Calculated properties

At the HSE06 level, Cl1 H1 N1 Pr1 in P63mc (remark: 4f levels left out) shows a theoretical band gap of 4.86 eV.
According to r2SCAN+rVV10, K3Ce3HgSe8 in C2/m has a theoretical band gap of 0.00 eV.
According to HSE06, CuNi(CN)4 in Cmcm has a theoretical band gap of 3.83 eV. Measurements on CuNi(CN)4 (Cmcm) find a band gap of 2.7 eV (powder, diffuse reflectance edge).
At the r²SCAN level, Ta3Fe3N in Fd-3m shows a theoretical band gap of 0.00 eV.
According to GW (G0W0@r2SCAN), Co1 F4 Mg1 in I41md has a theoretical band gap of 6.45 eV.
According to HSE06, PdSnTe3 in C2/m has a theoretical band gap of 0.70 eV.
At the GW (G0W0@r2SCAN) level, B6 Ca1 O18 Sr6 Zr1 in R-3 shows a theoretical band gap of 7.40 eV.
At the HSE06 level, Bi2 Li2 Na2 Sr1 in R-3m shows a theoretical band gap of 0.87 eV.
According to HSE06, Ag5 F4 I1 in C2/m has a theoretical band gap of 1.18 eV.
At the HSE06 level, C16H15NOS in Cc shows a theoretical band gap of 4.62 eV.
According to HSE06, Mo1 O6 Pa1 Rb2 in I4/mmm has a theoretical band gap of 1.69 eV.
According to HSE06, C26H22CuN4O10 in P-1 has a theoretical band gap of 3.20 eV.
At the r²SCAN level, Nb1 Ni1 Sb1 in Pnma shows a theoretical band gap of 0.00 eV.
According to HSE06, CuAu-type copper indium ditelluride has a theoretical band gap of 0.87 eV. As measured, CuInTe2 (I-42d) has a band gap of 0.95 eV.
At the HSE06 level, K1 Li1 Pa2 S6 in R3 shows a theoretical band gap of 2.53 eV.
At the r²SCAN level, Ga1 Ni7 in Fm-3m shows a theoretical band gap of 0.00 eV.
According to HSE06, K2 La1 Np1 O6 in Fm-3m has a theoretical band gap of 3.16 eV.
According to HSE06, C1 Cl1 N3 Sm2 in Cmmm (remark: 4f levels left out) has a theoretical band gap of 2.68 eV.
According to HSE06, K1 O8 P2 Ta1 in P-3 has a theoretical band gap of 5.36 eV.
According to HSE06, K4ZnO3 in P-1 has a theoretical band gap of 3.24 eV.
According to HSE06, Al1 F6 Li1 Mn1 in P-31c has a theoretical band gap of 6.79 eV.
At the r²SCAN level, N3 Pu1 Ta1 in Pnma shows a theoretical band gap of 0.70 eV.
At the HSE06 level, Cl2 Ni5 O12 Te4 in C2/c shows a theoretical band gap of 4.27 eV.
At the HSE06 level, Ge2 La2 Ni1 in C2/m shows a theoretical band gap of 0.00 eV.
According to HSE06, Na3 Sc1 Se6 Y2 in C2/m has a theoretical band gap of 2.50 eV.
According to HSE06, Ga2 Ge1 Se1 in I-42d has a theoretical band gap of 1.20 eV.
At the HSE06 level, Au1 S2 Sb2 in P21/m shows a theoretical band gap of 0.00 eV.
At the HSE06 level, F4 Hg1 Rb1 in C2/c shows a theoretical band gap of 2.24 eV.
At the HSE06 level, Li4CoPoO6 in C2 shows a theoretical band gap of 1.92 eV.
According to HSE06, C13H13OP in Pc has a theoretical band gap of 4.64 eV.
According to HSE06, Ba2Ca2Bi2Se in I4/mmm has a theoretical band gap of 0.94 eV.
At the GW (G0W0@r2SCAN) level, Ba2HfO4 in Pbam shows a theoretical band gap of 4.91 eV.